## Na₂FrP in Pmmn, orthorhombic, neutral phosphorus vacancy (V_P), 32-site supercell
GGA-PBEsol results
calculated largest spacing between adjacent energy levels near the Fermi level: 0.355 eV
calculated E_gap (HOMO-LUMO): 0.000 eV

## Ga₅PAs₃Sb in R3m, rhombohedral, bismuth on the arsenic site (Bi_As) (site 1 of 3), substitution level 1/12
HSE06 hybrid DFT results
calculated largest spacing between adjacent energy levels near the Fermi level: 0.380 eV
calculated E_gap (HOMO-LUMO): 0.380 eV

## ZnCd₃Te₄ in P4̄m2, tetragonal
HSE06 hybrid DFT results
calculated largest spacing between adjacent energy levels near the Fermi level: 1.617 eV
calculated E_gap (HOMO-LUMO): 1.617 eV

## PbLi₂K₂O₄ in C2/m, monoclinic, neutral lithium self-interstitial (Liᵢ), 27-site supercell
DFT-LDA results
calculated largest spacing between adjacent energy levels near the Fermi level: 1.800 eV
calculated E_gap (HOMO-LUMO): 0.000 eV

## KCuBi2S4 in P21
HSE06 hybrid DFT results
calculated largest spacing between adjacent energy levels near the Fermi level: 1.583 eV
calculated E_gap (HOMO-LUMO): 1.583 eV

## GeClBr in Pmn2₁, orthorhombic, gold on the germanium site (Au_Ge), substitution level 1/8
HLE16 results
calculated largest spacing between adjacent energy levels near the Fermi level: 2.712 eV
calculated E_gap (HOMO-LUMO): 0.000 eV

## GeSb₄Se₇ in P3̄m1, trigonal
HSE06 hybrid DFT results
calculated largest spacing between adjacent energy levels near the Fermi level: 0.371 eV
calculated E_gap (HOMO-LUMO): 0.371 eV

## In₅P₃AsSb in Cm, monoclinic
r2SCAN meta-GGA results
calculated largest spacing between adjacent energy levels near the Fermi level: 0.304 eV
calculated E_gap (HOMO-LUMO): 0.304 eV

## Zn₃HgSSe₃ in P1, triclinic, neutral sulfur-on-selenium antisite defect (S_Se) (next to 1 Hg and 3 Zn), 32-site supercell
DFT-LDA results
calculated largest spacing between adjacent energy levels near the Fermi level: 0.340 eV
calculated E_gap (HOMO-LUMO): 0.340 eV

## AlInSc₂N₄ in Pmm2, orthorhombic
HSE06 hybrid DFT results
calculated largest spacing between adjacent energy levels near the Fermi level: 2.266 eV
calculated E_gap (HOMO-LUMO): 2.266 eV

## PdPS (palladium phosphide sulfide) in Pbcn, orthorhombic, antimony on the sulfur site (Sb_S), substitution level 1/16
TASK results
calculated largest spacing between adjacent energy levels near the Fermi level: 0.265 eV
calculated E_gap (HOMO-LUMO): 0.000 eV
experimental value: undoped PdPS (Pbcn): band gap = 1.4 eV (single crystal, 300 to 450 K, thermal gap, twice the activation energy, resistivity vs temperature)

## LuLiC₂O₆ in R3̄, rhombohedral, titanium on the lutetium site (Ti_Lu), substitution level 1/4
HSE06 hybrid DFT results
remark: doubtful
calculated largest spacing between adjacent energy levels near the Fermi level: 3.162 eV

## TaS₂H in R3m, rhombohedral, neutral sulfur vacancy (V_S) (site 2 of 2), 28-site supercell
DD-r2SCANH results
calculated largest spacing between adjacent energy levels near the Fermi level: 1.246 eV
calculated E_gap (HOMO-LUMO): 1.246 eV

## Si₇C in I4̄2m, tetragonal, neutral carbon self-interstitial (Cᵢ), 32-site supercell
HSE06 hybrid DFT results
calculated largest spacing between adjacent energy levels near the Fermi level: 0.745 eV
calculated E_gap (HOMO-LUMO): 0.745 eV

## Ga₄P₂AsSb in P222₁, orthorhombic
r2SCAN+D3(BJ) results
calculated largest spacing between adjacent energy levels near the Fermi level: 0.988 eV
calculated E_gap (HOMO-LUMO): 0.988 eV

## chalcopyrite cadmium tin arsenide, silicon on the tin site (Si_Sn), substitution level 1/10
HISS+SOC results
calculated largest spacing between adjacent energy levels near the Fermi level: 0.715 eV
calculated E_gap (HOMO-LUMO): 0.715 eV
experimental value: undoped CdSnAs2 (I-42d): band gap = 0.26 eV

## SiGe in Pnnm, orthorhombic, arsenic on the germanium site (As_Ge), substitution level 1/16
HSE06 hybrid DFT results
calculated largest spacing between adjacent energy levels near the Fermi level: 0.991 eV
calculated E_gap (HOMO-LUMO): 0.000 eV
experimental value: Si0.5Ge0.5 (alloy, amorphous): optical gap = 1.43 eV (film, hydrogenated a-Si,Ge:H, about 50 at.% Ge, magnetron sputtered, Tauc plot)

## B₅N₄P in I4̄, tetragonal, sulfur on the nitrogen site (S_N), substitution level 1/16
AM05 results
calculated largest spacing between adjacent energy levels near the Fermi level: 2.810 eV
calculated E_gap (HOMO-LUMO): 0.000 eV

## cubic zinc peroxide
M05 results
calculated largest spacing between adjacent energy levels near the Fermi level: 5.686 eV
calculated E_gap (HOMO-LUMO): 5.686 eV
experimental value: ZnO2 (Pa-3): band gap = 4.5 eV (nanostructure, optical measurement)

## SnGe₂Si₁₃ in P4̄2m, tetragonal, arsenic on the germanium site (As_Ge) (site 1 of 2), substitution level 1/4
HSE06 hybrid DFT results
calculated largest spacing between adjacent energy levels near the Fermi level: 0.781 eV
calculated E_gap (HOMO-LUMO): 0.000 eV

## HgMg₂S₃ in Fdd2, orthorhombic, cadmium on the mercury site (Cd_Hg), with 12.5% cadmium
GGA-PBEsol results
calculated largest spacing between adjacent energy levels near the Fermi level: 1.770 eV
calculated E_gap (HOMO-LUMO): 1.770 eV

## GaRhVTi in F4̄3m, cubic, ruthenium on the rhodium site (Ru_Rh), substitution level 1/8
HSE06 hybrid DFT results
remark: doubtful: the moment doesn't fit the electron count, so bands are partly filled on this k-mesh
calculated largest spacing between adjacent energy levels near the Fermi level: 0.637 eV
calculated E_gap (HOMO-LUMO): 0.000 eV
net μ_spin per cell: 23.75 μB
highest spin magnetic moment among all atomic sites: 2.469 μB

## BaSiO₃ (barium metasilicate) in P2₁2₁2₁, orthorhombic, selenium on the oxygen site (Se_O) (site 2 of 3), substitution level 1/24
GW (G0W0@r2SCAN) results
calculated largest spacing between adjacent energy levels near the Fermi level: 6.215 eV
calculated E_gap (HOMO-LUMO): 6.215 eV

## Ag₃P₁₁ in Cm, monoclinic
mBJ results
calculated largest spacing between adjacent energy levels near the Fermi level: 1.227 eV
calculated E_gap (HOMO-LUMO): 1.227 eV